Simulation summary

Calculations on n = 2 Ruddlesden–Popper Sr3Ti2O7 with PBEsol+U yield a calculated largest energy gap near the Fermi level of 2.200 eV and a calculated energy gap between occupied and unoccupied states of 2.200 eV. Measurements on Sr3Ti2O7 (I4/mmm) find a band gap of 3.2 eV (layered perovskite).
Calculations on a neutral interstitial F atom in ordered Cs1.5K0.5AuP (Pm, No. 6) (32-atom cell) with r2SCAN0 (remark: doubtful) yield a calculated largest energy gap near the Fermi level of 1.076 eV and a calculated energy gap between occupied and unoccupied states of 1.076 eV.
With SCAN+rVV10, we obtain for a C dopant on a N site in SrNbNO2 (P4mm, No. 99) (1 in 8) a calculated largest energy gap near the Fermi level of 0.601 eV and a calculated energy gap between occupied and unoccupied states of 0.601 eV. As measured, undoped SrNbNO2 (phase not stated) has a band gap of 1.8 eV.
Calculations on a Si dopant on a Sn site in stannite Cu2CdSnS4 (1 in 4) with HSE06 yield a calculated largest energy gap near the Fermi level of 1.369 eV and a calculated energy gap between occupied and unoccupied states of 1.369 eV. When undoped Cu2CdSnS4 (I-42m) is measured, the band gap is 1.38 eV.
Calculations on Br substituting for Te (site 2 of 4) in Cd7Se3Te4 (P1) (1 in 8) with r2SCAN yield a calculated largest energy gap near the Fermi level of 0.869 eV and a calculated energy gap between occupied and unoccupied states of 0.000 eV.
Calculations on a neutral vacant Hg site in NiHgF6 (R-3, No. 148) (32-atom cell) with vdW-DF yield a calculated largest energy gap near the Fermi level of 0.869 eV and a calculated energy gap between occupied and unoccupied states of 0.000 eV.
With HISS, we obtain for a W dopant on a Mo site in CaMo2O4 (Imma, No. 74) (1 in 8) a calculated largest energy gap near the Fermi level of 2.912 eV, a calculated energy gap between occupied and unoccupied states of 2.912 eV, a cell spin magnetic moment of 0.000 μB and a highest spin magnetic moment among all atomic sites of 1.932 μB.
With GW (G0W0 from PBEsol), we obtain for Ba2InTaO6 (Fm-3m) a calculated largest energy gap near the Fermi level of 5.963 eV and a calculated energy gap between occupied and unoccupied states of 5.963 eV.